SbF3 (space group Fm-3m) by HSE06 => theoretical minimum direct band gap 5.039 eV
In2ScKBr6 (space group R3), pressure: 1.5 GPa by GW (G0W0@PBEsol) => theoretical minimum direct band gap 4.554 eV
C26H18Se2 (space group P-1), pressure: 2 GPa by r²SCAN+D3(BJ) => theoretical minimum direct band gap 1.949 eV
C2N2S2 (space group P212121), on the lattice of C2N2Se2 by MN12-SX => theoretical minimum direct band gap 4.299 eV
ZrO2 (space group Pbcn) by r2SCAN => theoretical minimum direct band gap 4.837 eV; vs experiment: ZrO2 (monoclinic, P21/c): smallest direct gap = 5.3 eV (electron energy loss spectroscopy)
Pb4CdS3Se2 (space group I4/mmm) by GW (G0W0@r²SCAN) => theoretical minimum direct band gap 1.036 eV
Pb2SnSiAs4 (space group I-4), on the lattice of Pb2SnSiP4 by LDA (remark: doubtful: the gap is so narrow that the bands may be crossed or inverted) => theoretical minimum direct band gap 0.365 eV
Si (space group C2/m), +2.4% (010) biaxial strain by rSCAN => theoretical minimum direct band gap 1.135 eV; vs experiment: unstrained Si (Fd-3m): smallest direct gap = 3.4 eV (298 K, at Γ)